Compound	Space group	Case	Method	Remark	Result	measured
HfS3	P21/m, #11	-	rev-vdW-DF2	-	theoretical VBM–CBM gap 1.03 eV	band gap 1.95 eV
HoWB4	Pbam	-	r2SCAN	-	volumetric mass density 10.35 g/cc; decomposition energy ΔEd (compound minus competing phases) -49 meV/atom	-
CrDy3O6	R-3, #148	-	r2SCAN+U	-	formation energy -3.60 eV atom⁻¹	-
chalcopyrite ZnSiAs2	-	-	Boltzmann equation in r2SCAN+rVV10	-	Wigner coherence term as a fraction of the total lattice thermal conductivity at 300 K (r2SCAN, Boltzmann transport) 1.00 %; κL,max/κL,min at 300 K (r2SCAN, BTE) 1.11; κ_lat along the lowest-conductivity axis (T = 300 K, BTE, r²SCAN) 21.21 W/m-K; mean phonon Γ/ω at 300 K (r2SCAN BTE) 0.40 %; lattice thermal conductivity (κxx + κyy + κzz)/3 at 300 K (r2SCAN, BTE) 22.76 W/m-K; direction-averaged lattice thermal conductivity κL for 20 nm grains at 300 K from dispersion-corrected r2SCAN 3.845 W/m-K	thermal conductivity 0.14 W/(cm K), or 14 W/(m K) (300 K)
Ba3ZnAl4	P63mc	-	r2SCAN, from the optical spectrum	-	Drude plasma frequency 2.67 eV	-
Sb2SeS2	P21/m, #11	no spin	HSE06+D3	-	theoretical Eg (direct) 0.79 eV; volumetric mass density 5.33 g/cc	Sb2SeS2 (alloy, Pnma): band gap 1.42 eV (film, optical transmission)
UNiBa2O6	Fm-3m, #225	-	r2SCAN+U	the magnetic order is undecided	largest atom-resolved magnetic moment 1.69 μ_B; magnetic polarization J 0.16 T; E(lowest non-FM order) − E(FM) 0.0 meV per magnetic atom	-
(041)-oriented HoGeSi surface	Cmcm, #63	-	r2SCAN	-	γ_surf 0.84 J/m2	-
Sc4Ba3O9	R-3, #148	-	r2SCAN	-	elastic shear modulus 67 GPa; E-modulus 172 GPa	-
(010)-oriented Ti2ErNaO6 surface	Pmn21, #31	-	r2SCAN+rVV10	-	γ_surf 1.27 J/m2	-
Al2CS	I-42d, #122	-	AMSET without the carriers' screening of phonons (r2SCAN's bands fitted to HSE06's, with spin-orbit coupling)	-	electron mobility at 900 K (AMSET) 37 cm² V⁻¹ s⁻¹; maximum n-type power factor at 900 K (AMSET) 12.7 μW/(cm K²); thermoelectric power from AMSET for 10¹⁹ electrons/cm³ at 900 K -307 uV/K; maximum n-type thermoelectric figure of merit at 900 K for an assumed κL 0.50; electron mobility μe at 900 K along the second-highest-mobility axis (AMSET) 43 cm² V⁻¹ s⁻¹; Fröhlich scattering rate for electrons in the pristine material at 900 K 132.8 per ps	-
In5Mg6Sr3	Immm, #71	-	linear response in r2SCAN	-	electron-phonon coupling constant λ 0.57	-